Computed values

Within r²SCAN, tetragonal Hg2 Mg1 Te3 in I-4m2 is found to have a ρ of 6.408 g/cm^3, a mean nearest-neighbour (NN) spacing of 2.820 angstrom, an a of 4.640 angstrom, a c of 19.46 angstrom and an average of the 4 shortest interatomic distances from the Mg site of 2.798 angstrom. rhombohedral Al4 Cd1 S1 Sb4 in R3m was studied in WC, where its hole effective mass (harmonic mean over directions) equals 0.200 m0. trigonal Al5 As3 In1 P3 in P3m1 (-3% biaxial strain in the (0001) plane) was studied in GFN1-xTB (tight binding), where its average volume per atom equals 21.5 Å3/atom. cubic Ca1 In2 O4 in Fd-3m (-3.6% biaxial strain in the (001) plane) was studied in GGA-PBEsol, where its average volume per atom equals 13.9 Å3/atom. tetragonal Ag1 N2 P1 in I-42d (at 16 GPa) was studied in BLYP (remark: without LO-TO splitting), where its maximum zone-center phonon frequency (no LO-TO splitting) equals 1098 cm^-1. orthorhombic Mo2 Si4 Ta1 Ti1 in Pmm2 was studied in vdW-DF2, where its DOS near EF (about ±0.2 eV) equals 0.609 states/eV per atom. trigonal Ag2 Cs1 K1 Te2 in P-3m1 was studied in MS-PBEl, where its me* equals 0.08 m0. tetragonal Ga1 Sc1 Zr1 in I4mm was studied in GGA-PBEsol, where its lowest Γ-point phonon frequency excluding acoustic modes (imaginary reported as negative) equals 151.3 cm^-1. monoclinic Ba1 Mg3 N4 Sn1 in Cm was studied in r²SCAN (remark: doubtful), where its hole effective mass (harmonic mean over directions) equals 1.070 m0. Within MACE-MPA-0 (machine-learned potential), full-Heusler TiRu2Ge is found to have a lowest Γ-point phonon frequency excluding acoustic modes (imaginary reported as negative) of 212.6 cm^-1. Within AM05, monoclinic P1 Sr1 in C2/m is found to have a DOS near EF (about ±0.4 eV) of 0.638 states/eV per atom. trigonal Ge7 Sn9 in P3m1 was studied in r²SCAN, where its average volume per atom equals 29.6 Å3/atom. tetragonal As2 Co1 La1 Ru1 in I-4m2 (on the lattice of SrRuCoAs2) was studied in r²SCAN, where its ρab (phonon-limited, 300 K) equals 46.33 μΩ·cm, its phonon resistivity ρph parallel to c at T = 300 K equals 30.69 μΩ·cm, its EPC constant λ equals 0.412 and its electron mean free path at 300 K equals 4.892 nm. rhombohedral BaTiO3 in R3m (+1.6% biaxial strain in the (11-20) plane) was studied in r²SCAN, where its elastic strain energy equals 5.103 meV/atom and its mean in-plane stress σ∥ (positive = tensile) equals 3.769 GPa. Within r²SCAN+rVV10, MoMn3Ge2C2 in P3m1 is found to have an average volume per atom of 11.6 Å3/atom. Within GGA-PBEsol, rhombohedral Mg1 Se1 in R3m (-1.6% uniaxial strain along [1-100]) (remark: without LO-TO splitting) is found to have a maximum zone-center phonon frequency (no LO-TO splitting) of 310 cm^-1. Within GGA-PBEsol, monoclinic Cd4 O1 S3 in Cm is found to have an average distance from S to its 4 nearest neighbors of 2.512 angstrom and an average distance from O to its 4 nearest neighbors of 2.264 angstrom. monoclinic Al1 Cu1 Se2 in Pm (at 0.5 GPa) was studied in HSE06+D3(BJ), where its average volume per atom equals 19.7 Å3/atom. Experimentally, Al1 Cu1 Se2 (I-42d) at ambient pressure has a volume of 21.54 Å³/atom (diffraction). orthorhombic Al1 Cu1 Pt1 in Ama2 was studied in r²SCAN+SOC, where its formation energy from the elements equals -0.60 eV/atom. Within mTASK, monoclinic Ba3 O6 W1 in C2/m is found to have a me* of 1.01 m0. Within r²SCAN, rhombohedral As1 La2 Te1 in R-3m (+1% biaxial strain in the (11-20) plane, other dimensions held) is found to have a lowest Γ-point phonon frequency excluding acoustic modes (imaginary reported as negative) of 92.63 cm^-1. Within r²SCAN, trigonal In4 P1 Sb3 in P3m1 (on the lattice of In4AsSb3) is found to have a DOS near EF (about ±0.2 eV) of 0.041 states/eV per atom. Within GGA-PBEsol, orthorhombic Au1 Ga1 Ti1 Zn1 in Pmmm is found to have a lowest Γ-point phonon frequency excluding acoustic modes (imaginary reported as negative) of 92.50 cm^-1, an EPC constant λ of 0.289 and an electron mean free path at 300 K of 7.668 nm. Within GGA-PBEsol, tetragonal Ni2 Rh1 Zn3 in P4/mmm is found to have a formation energy from the elements of -0.31 eV/atom.